Computed values

When trigonal Mg4Ti2O3N3 in P-3m1, trigonal is calculated with r2SCAN, from the optical spectrum, the conduction-electron plasma energy is 2.71 eV.
When tetragonal W2Si3 in I4/mmm, tetragonal is calculated with r²SCAN, the crystallographic density Dx is 10.98 g/cm3, the atomisation energy per atom is 6.05 eV/atom and the electronic density of states at the Fermi level N(EF) is 0.58 per eV per atom.
When hexagonal niobium disilicide is calculated with r²SCAN, the mean atomic volume is 15 Å³/atom. Experiment gives it a volume of 14.60 Å³/atom (diffraction).
We ran Boltzmann equation in PET-MAD, on a structure that the potential relaxed and DFT didn't on orthorhombic RuIr2ZnGa2Ge2 in Pnn2, orthorhombic (temperature: 300) and found that its average κL at 300 K (MLIP, BTE) is 0.90 W/mK, its MLIP-BTE lattice thermal conductivity κL in the best-conducting direction at 300 K is 0.96 W/mK, its lowest directional lattice thermal conductivity at 300 K from the Boltzmann transport equation with a machine-learning interatomic potential is 0.82 W/mK, its κL,max/κL,min at 300 K (MLIP, BTE) is 1.18, its direction-averaged LTC in the isotopically pure limit at 300 K (MLP-based phonon BTE) is 0.91 W/mK and its average phonon linewidth as a percentage of frequency at 300 K from a BTE calculation with a machine learning potential (MLP) is 4.23 %.